First-principles data

We ran r2SCAN on CaBi2Al2O7 in R32, #155 and found that its volume is 15.6 Å³/atom.

When Ba4ScPu3O12 in Im-3m, #229 is calculated with r2SCAN, the local magnetic moment on Pu is 3.29 μB.

We ran r2SCAN on La4Ag3In2 in C2/m, #12 (remark: metallic, and in good metals electrons carry most of the heat) and found that its Pugh ratio (K/G) is 2.76, its speed of sound (longitudinal) is 3.10 km s⁻¹, its shear sound velocity is 1.53 km s⁻¹, its mean sound speed is 1.72 km s⁻¹, its T_Debye is 169 K and its minimum phonon thermal conductivity is 0.37 W/m-K.

When lithium cobalt(II) phosphate in Pnma, #62 is calculated with HSE06, the theoretical VBM–CBM gap is 4.56 eV. As measured, it has an optical gap of 4.6 eV (powder, main absorption edge in diffuse reflectance).

We ran r2SCAN+rVV10 on C16H6Cu2N16 in P21/c, #14 and found that its rigidity modulus is 5.3 GPa, its Young's modulus is 14.4 GPa, its Poisson's ratio is 0.36, its crystal density is 1.97 g cm⁻³, its bulk modulus (K) is 13.8 GPa and its elastic anisotropy index Aᵁ is 4.7.

We ran r2SCAN+rVV10 on ordered Rb0.5Li0.5AcS2 in Cmcm, #63 and found that its m_h* along c is 1.1 m_e, its a-axis hole mass m_h,a is 4.0 m_e and its hole effective mass along [010] is 7.9 m_e.

We ran r2SCAN+rVV10 on C4H7N3O5S in Cc, #9 and found that its hole effective mass m_h* at 12° from the (001) normal is 9.6 m_e, its hole effective mass along [010] is 13 m_e and its m* of holes at 12° from the a-axis is 18 m_e.

When ScTaS4 in P2/m is calculated with r2SCAN+rVV10, the in-plane electron mass is 0.29 m_e, the electron effective mass m_n* (density of states) is 0.91 m_e, the effective density of states in the conduction band at room temperature is 2.2e+19 cm⁻³, the gap to the next-higher conduction band is 1.10 eV, the hole effective mass is 0.60 m_e and the in-plane hole effective mass is 1.5 m_e.

We ran r2SCAN on Ti8AlSb2 in C2/m, #12 and found that its largest local spin moment inside an integration sphere is 0.84 μB.

When Ac2MgFeO6 in C2/m, #12 is calculated with r2SCAN+U, the shortest Fe–O bond length is 1.87 Å, the shortest Mg–O bond length is 2.02 Å and the shortest Ac–O bond length is 2.54 Å.

We ran r2SCAN+rVV10 on C6H7ClN2O2 in P-1, #2 and found that its hydrostatic pressure coefficient of the energy gap is -112 meV/GPa, its theoretical slope of E_g versus the natural logarithm of volume is 1.41 eV, its theoretical hydrostatic deformation potential of the lowest direct gap (dE/d ln V) is 0.97 eV and its bulk modulus (K) is 12.6 GPa.

When ordered AgGa0.5Al1.5 in P21/m, #11 is calculated with r2SCAN, the L* is 88, the color coordinate a* is -1, the b* (CIELAB color) is 0.00 and the C* value in CIELAB color space is 1.

We ran r2SCAN on SrPd4Sn4 in I4/m and found that its R(450 nm) is 58 %, its R(550 nm) is 62 %, its R(633 nm) is 63 % and its R(650 nm) is 63 %.

When C12H12CuN10O2 in P21/c is calculated with r2SCAN+rVV10, the copper electric field gradient (V_zz) is -14.8 ×10²¹ V/m², the quadrupole asymmetry parameter for copper is 0.11, the modulus of the copper nuclear quadrupole coupling e²Qq/h is 78.9 MHz, the highest pure quadrupole resonance frequency of copper is 39.5 MHz, the oxygen electric field gradient (V_zz) is -12.2 ×10²¹ V/m² and the quadrupole asymmetry parameter for oxygen is 0.88.

When C3H12CuN2O9S in P-1 is calculated with r2SCAN+rVV10, the 2p-projected electron count per N site in the occupied bands is 4.1, the DOS-weighted average of E − E_VBM over occupied N 2p states is -6.25 eV, the 1s-projected electron count per H site in the occupied bands is 0.4, the DOS-weighted average of E − E_VBM over occupied H 1s states is -7.72 eV, the 3d-projected electron count per Cu site in the occupied bands is 9.2 and the DOS-weighted average of E − E_VBM over occupied Cu 3d states is -2.13 eV.

We ran r2SCAN on BaRu2AsP in I4mm, #107 and found that its elastic stiffness constant C11 is 190 GPa, its elastic stiffness constant C12 is 83.1 GPa, its elastic stiffness constant C13 is 58.7 GPa, its elastic stiffness constant C33 is 97.9 GPa, its elastic stiffness constant C44 is 33.2 GPa and its elastic stiffness constant C66 is 98.3 GPa.